First-principles data

PET-OMAD-S (machine-learned potential) gives ordered Mg0.25Hg0.375Zn0.375S (space group P3m1) (remark: without LO-TO splitting) a highest zone-center phonon of 395 cm-1.
SevenNet-0 (machine-learned potential) gives Cl6Cs2GaLi (space group Fm-3m) (remark: without LO-TO splitting) a highest zone-center phonon of 266 cm-1.
PBE gives zinc-blende GaP (space group F-43m) (+0.8% biaxial strain in the (001) plane) (remark: without LO-TO splitting) a highest zone-center phonon of 340 cm-1. Experimentally, unstrained GaP (F-43m) has a highest zone-centre phonon of 364.8 cm⁻¹ (far-infrared ellipsometry).
r2SCAN gives a sheet of WMoTe4 (+2% biaxial strain in its plane) (remark: without LO-TO splitting) a highest zone-center phonon of 279 cm-1.
PET-OMAD-S (machine-learned potential) predicts that a free-standing 2D crystal of MoS2 (under an in-plane biaxial strain of +0.8%) (remark: without LO-TO splitting) has a highest zone-center phonon of 458 cm-1.
PET-MAD-S 1.6 (machine-learned potential) predicts that ordered LiTa0.5Nb0.5S3 (space group R3) (remark: without LO-TO splitting) has a highest zone-center phonon of 460 cm-1.
PET-OMat-S (machine-learned potential) gives ordered Mg0.25Zn0.75S (space group P3m1) (-1.5% equibiaxial strain in (0001)) (remark: without LO-TO splitting) a highest zone-center phonon of 390 cm-1.
PBE gives ordered PbSe0.5Te0.5 (space group P3m1) (at the lattice parameters of Hg2SeTe) (remark: without LO-TO splitting) a highest zone-center phonon of 131 cm-1.
rev-vdW-DF2 predicts that ordered Ge0.75Si0.25 (space group P-4m2) (ε_[001] = +1%, uniaxial) (remark: without LO-TO splitting) has a highest zone-center phonon of 381 cm-1.
GFN1-xTB (tight binding) predicts that ordered Ge0.125Si0.875 (space group Amm2) (ε_[001] = -0.5%, uniaxial) (remark: without LO-TO splitting) has a highest zone-center phonon of 444 cm-1.
PET-OMAD-S (machine-learned potential) predicts that GaAl2BN4 (space group Pm) (remark: without LO-TO splitting) has a highest zone-center phonon of 903 cm-1.
PBE+D3(BJ) predicts that alpha-TiNBr (space group Pmmn) (-1.5% biaxial strain in the (001) plane) (remark: without LO-TO splitting) has a highest zone-center phonon of 681 cm-1.